Computed values

Formula & Space group & Case & Theory & Remark & Result & experimental value \\
\hline
chalcopyrite AgGaS2 & - & indium atom occupying a gallium lattice site, 1 out of 8 & r2SCAN & - & lattice constant a 5.772 Å; lattice parameter c 10.51 Å; average nearest-neighbor distance at the 4-coordinate dopant site 2.464 Å; relative change in volume per atom 1.709 % & - \\
Ge10Si5C & Pm & aluminum atom occupying a germanium lattice site (site 3 of 10), 1 out of 20 & HSEsol & - & mean density of states in a window of roughly ±0.4 eV centred on EF 0.085 states/eV per atom & - \\
Y2AgAl8 & P4/mmm & neutral antisite silver on the aluminum sublattice (site 3 of 3), supercell size: 33 atoms & r2SCAN & - & mean density of states in a window of roughly ±0.4 eV centred on EF 0.282 states/eV per atom & - \\
Ir2RhCo3 (11-20) & P3m1 & 7.9 Å thick & r2SCAN & doubtful & work function φ 4.6 eV & - \\
Sr3HfFe2O9 & P-3m1 & neutral vacancy on the iron sublattice, supercell size: 45 atoms, reference: pure elements & PBEsol & - & formation enthalpy 5.5 eV & - \\
CdCN2 (11-20) & R-3m & 15.9 Å thick & sX-LDA & - & calculated Eg^dir 2.888 eV & - \\
MnPd3Al4 & P4/mmm & rhenium atom occupying a manganese lattice site, 1 out of 4 & PBEsol & - & mean density of states in a window of roughly ±0.4 eV centred on EF 0.452 states/eV per atom; DOS spin polarization near EF -24.96 %; net spin magnetisation per cell 5.341 Bohr magnetons; maximum local spin moment 2.273 Bohr magnetons & - \\
InS & Pnnm & - & HSE06 & - & lattice constant a 4.889 Å; lattice constant b 10.56 Å; lattice parameter c 3.957 Å & a = 4.443, b = 10.642, c = 3.94 Å (diffraction, on the paper's own axes) \\
Pt2Pd5 (001) & C2/m & 12.2 Å thick & PBEsol & - & work function φ 5.0 eV & - \\
La5Ga2 & Ibam & (010) surface, 15.0 Å film & HSE12s & doubtful: it includes the strain energy of another functional's geometry & surface energy per unit area 0.9 J m-2 & - \\
Sr5N2Se2 (110) & C2/m & 9.2 Å thick & PBEsol & - & CBM depth below vacuum 2.8 eV & - \\
chalcopyrite AgGaSe2 & I-42d & tin atom occupying a gallium lattice site, 1 out of 8 & r2SCAN & - & lattice constant a 6.031 Å; lattice parameter c 11.21 Å; average nearest-neighbor distance at the 4-coordinate dopant site 2.690 Å; relative change in volume per atom 2.439 % & - \\
Ni2SeS3 & P-3m1 & - & rVV10 & - & frequency of the lowest Γ-point optical mode (negative values denote imaginary frequencies) 125.6 cm-1 & - \\
PbSnTe2 & Amm2 & two-dimensional structure, 3 layers thick & r2SCAN+rVV10 & - & conduction-band effective mass 0.12 m₀ & - \\
CrN & I4/mmm & - & HISS & - & maximum local spin moment 2.587 Bohr magnetons & CrN (phase not stated): ordered moment = 2.4 μB (for Cr, 77 K) \\
U2MoWB8 & Amm2 & - & PET-OMat-S (machine-learned potential) & - & mean atomic volume 10 Å³ per atom & - \\
RbSbTe2 (11-20) & R3m & 4.4 Å thick & PBEsol & - & surface energy per unit area 0.2 J m-2 & - \\
Hf3Au2CuAl3 & P-62m & - & HSE06 & doubtful: it includes the strain energy of another functional's geometry & formation enthalpy -0.5 eV/atom & - \\
Rb2SnZn2Te4 & C2/m & - & PBEsol & without LO-TO splitting & highest optical phonon frequency at Γ 193 cm-1 & - \\
FeCo3B4 & Pm & - & PBEsol+DMFT & - & largest local d moment surviving at long times in the paramagnet 0.632 Bohr magnetons; maximum instantaneous local moment of a d shell 1.800 Bohr magnetons & - \\
Ba2LaRuO6 & Fm-3m & - & SOGGA & not the ground state; doubtful: it includes the strain energy of another functional's geometry & formation enthalpy -2.4 eV/atom & - \\
EuZn2Sn2 (100) & P4/nmm & 6.8 Å thick & MACE-MPA-0 (machine-learned potential) & - & surface energy per unit area 0.6 J m-2 & - \\
HfWTi2O8 & C2 & neutral antisite hafnium on the titanium sublattice, supercell size: 36 atoms & PBEsol & - & mean density of states in a window of roughly ±0.4 eV centred on EF 0.511 states/eV per atom; DOS spin polarization near EF 47.68 %; net spin magnetisation per cell 4.643 Bohr magnetons; maximum local spin moment 0.468 Bohr magnetons & - \\
In3Al2AsSb4 (100) & I-4m2 & 8.9 Å thick & SCAN+rVV10 & - & valence band maximum below the vacuum level 4.7 eV & - \\
Ti5AlPb2 & I4/mcm & (101) surface, 4.6 Å film & HISS & - & mean density of states in a window of roughly ±0.2 eV centred on EF 0.647 states/eV per atom & - \\
Ti3CoIr2Rh3Al3 & Imm2 & - & MACE-MPA-0 (machine-learned potential) & doubtful: it relaxed to a cell whose proportions differ from the given one's by over 8% & mean atomic volume 14 Å³ per atom & - \\
SrPdRhGe2 & I-4m2 & neutral Sr vacancy, 25-atom cell, from the pure elements & HSE06 & doubtful: it includes the strain energy of another functional's geometry & formation enthalpy 3.3 eV & - \\
Ag3PtCu2Al10 & Amm2 & - & r2SCAN & - & mean atomic volume 15 Å³ per atom & - \\
FeCo8Ni3 (10-10) & P-31m & 11.1 Å thick & PBEsol & - & surface energy per unit area 2.9 J m-2 & - \\
NiCu5Al2 & P4/mmm & neutral antisite aluminum on the copper sublattice (next to 4 Al, 6 Cu and 2 Ni), supercell size: 32 atoms & PBEsol & - & mean density of states in a window of roughly ±0.4 eV centred on EF 0.338 states/eV per atom & - \\
Mg3PtGa3Ge2 & P-62m & arsenic atom occupying a germanium lattice site, with 8.33% arsenic & r2SCAN & - & lattice constant a 6.754 Å; lattice parameter c 4.008 Å; average nearest-neighbor distance at the 9-coordinate dopant site 2.819 Å; relative change in volume per atom -0.043 % & - \\
LaZnNiGe2 & I-4m2 & - & PET-OMat-S (machine-learned potential) & - & incompressibility 92 GPa & - \\